Calculated properties

RbK2TbV2O8 (P-3m1) by r2SCAN+rVV10 => volume 16.4 Å³ per atom [measured: volume 17.04 Å³/atom (diffraction)]
Hg2CdTe2Se (#44) by r2SCAN+rVV10 => volume 32.6 Å³ per atom
SnP2S6 (#146) by r2SCAN+rVV10 => crystallographic density D_x 3.04 g/cm³, formation energy ΔE_cp relative to the most competing phases -48 meV per atom, cohesive energy E_c 3.60 eV atom⁻¹
LiMgPdSb (#216) by r2SCAN => shear modulus 24 GPa, Young's modulus of elasticity 64 GPa
LiPrP(0001) surface (#194) by r2SCAN (remark: on the Pr side of (0001), C next to Pr, H to Li and Pr) => r2SCAN final-state (FS) energy of CH4 split into neighbouring adsorbates -1.29 eV
BaGe(AsO4)2 (#12) by HSE06 => computed band gap E_g 5.13 eV
Ti3ZnO(130) surface (#63), slab: large by RPBE => fluorine adsorption energy calculated with the RPBE functional -2.159 eV
TiV2O4 (Fd-3m) by HSE06 => magnetization M 0.00 μB/atom
Ga4SnSb2Se (#121) by r2SCAN => shear modulus 31 GPa, Young's modulus of elasticity 77 GPa
CaF2-type PtGa2 by r2SCAN => lowest antisite pair formation energy 1.85 eV
SrAlSiN3 (#4) by r2SCAN => crystallographic density D_x 4.18 g/cm³, formation energy ΔE_cp relative to the most competing phases 6 meV per atom, cohesive energy E_c 5.54 eV atom⁻¹ [measured: SrAlSiN3 (orthorhombic, Cmc21): density 4.145 g/cm³ (calculated from X-ray cell)]
Pd5Se2(111) surface (#15) by r2SCAN => γ_surf 0.71 J m⁻²